First-principles data

Crystal & Space group & Case & measured & Method & Remark & Result \\
\hline
monoclinic GaAl$_2$Cr$_6$C$_3$ & C2/m & - & - & hybrid DFT (HSE06) & doubtful & energy of mixing from Cr2AlC and Cr2GaC in the R-3m structure 1.633 meV/atom \\
MnCo5 & P-62m & - & - & MEAM (force field) & without LO-TO splitting & top optical phonon 266 cm-1 \\
tetragonal In$_3$AuBa & I4mm & - & - & hybrid DFT (HSE06) & - & elastic constant C33 79.86 GPa; elastic constant C44 27.72 GPa; Poisson's ratio (Hill average) 0.287; longitudinal speed of sound in a polycrystal 3.199 km/s; transverse speed of sound in a polycrystal 1.749 km/s; elastic Debye temperature 191.3 K \\
monoclinic Al$_3$P$_2$Sb & Cm & - & - & r²SCAN+SOC & - & energy of formation -0.52 eV/atom \\
Y2TeSeF2 & C2/m & +1% biaxial strain in the (010) plane, other dimensions held & - & DFT (PBEsol) & - & calculated band gap 0.68 eV \\
triclinic GaInAs$_2$O$_8$ & P$\bar{1}$ & - & - & SG4 & - & mean electron mass 0.22 m_e \\
tetragonal InPt$_2$TiCa & I$\bar{4}$m2 & - & - & r²SCAN+SOC & doubtful: it includes the strain energy of another functional's geometry & energy of formation -0.81 eV/atom \\
tetragonal Mn$_2$BaSbAs & I4mm & - & - & hybrid DFT (HSE06) & not the ground state; doubtful: it relaxed to a cell whose proportions differ from the given one's by over 8% & calculated band gap 0.00 eV \\
chalcopyrite GaCuS$_2$ & - & biaxially strained by -0.75% in the (001) plane & unstrained GaCuS2 (I-42d): volume 18.72 Å³/atom (diffraction) & PET-MAD-S 1.6 (machine-learned potential) & - & volume 18.5 Å³/atom \\
orthorhombic In$_3$BP$_4$ & Amm2 & - & - & hybrid DFT (HSE06) & - & volume 21.8 Å³/atom \\
monoclinic Hg$_3$MgS$_2$SeTe & Cm & - & - & DFT (PBEsol) & - & energy of formation -0.40 eV/atom \\
monoclinic LaSr$_2$NaTe$_4$ & P2/m & - & - & PET-OMAD-S (machine-learned potential) & - & lowest optical phonon at the zone centre (negative if imaginary) 39.16 cm⁻¹ \\